Calculated properties

Within DFT (r2SCAN), SrAg2GeS3Se in P1, No. 1 (remark: doubtful) is found to have a mean electronic relative permittivity of 6.340 and a long-wavelength refractive index (mean over directions) of 2.518.
Within vdW-DF3-opt2, Sc4Au6CuPd in I4mm, No. 107 is found to have a calculated band gap of 0.0 eV.
CdIn3Ga8 in P-4m2, No. 115 was studied in PET-OMat-S (machine-learned potential), where its formation energy equals 0.0 eV/atom.
ZrTi2Ru in P4mm was studied in optPBE-vdW, where its volume equals 17 Å³/atom.
Within DFT (r2SCAN), Pb4ZnS2Te3 in R3m, No. 160 is found to have an electron effective mass of 0.61 m_e.
AuSbAs in P3m1, No. 156 was studied in DFT-PBEsol (remark: without LO-TO splitting), where its highest zone-center phonon equals 141 cm-1.
Zn2STe in P3m1 (-1.5% uniaxial strain along [0001]) was studied in DFT-PBEsol, where its energy relative to the unstrained cell equals 2.008 meV/atom and its uniaxial stress, positive in tension equals -1.547 GPa.
Within hybrid DFT (HSE06), SrO2 in Pna2_1, No. 33 is found to have a density of 4.456 g/cm³, a mean distance to the nearest neighbour of 1.826 Å, a lattice constant a of 7.485 Å, a lattice constant b of 3.803 Å, a lattice constant c of 6.265 Å and a mean distance from the Sr site to its 8 nearest neighbours of 2.563 Å. Experiment gives SrO2 (tetragonal, I4/mmm) a density of 4.78 g/cm³ (298 K).
Within DFT-PBEsol, CaYC4 in Cmmm, No. 65 (under uniaxial strain of +1% in the [001] direction) is found to have a volume of 14 Å³/atom.
NiAs-type IrSn in P6_3/mmc, No. 194 (at a pressure of 1.5 GPa) was studied in r2SCAN+SOC, where its volume equals 19 Å³/atom. Experimentally, IrSn (P63/mmc) at ambient pressure has a volume of 19.05 Å³/atom (diffraction).
Hg3NI3 in Pm, No. 6 was studied in DFT (r2SCAN), where its mean distance from the N site to its 4 nearest neighbours equals 2.192 Å.
V3ZrS5Te3 in P3m1, No. 156 was studied in HSE12s, where its magnetic moment equals 0.3 μB/atom.
VN2S6 in R3, No. 146 ((0001) in-plane biaxial strain of +2.25%) was studied in r2SCAN+D3(BJ) (remark: without LO-TO splitting), where its highest zone-center phonon equals 741 cm-1.
CaCu2Ag2 in I4/mmm, No. 139 was studied in PET-OMat-S (machine-learned potential) (remark: without LO-TO splitting), where its highest zone-center phonon equals 239 cm-1.
NbRhCoZn in I-4m2, No. 119 (at a pressure of 20 GPa) was studied in hybrid DFT (HSE06), where its calculated band gap equals 0.0 eV.
CsRbZn2Bi2 in P4mm, No. 99 was studied in DFT-PBEsol, where its lowest optical phonon at the zone centre (negative if imaginary) equals 32.39 cm⁻¹.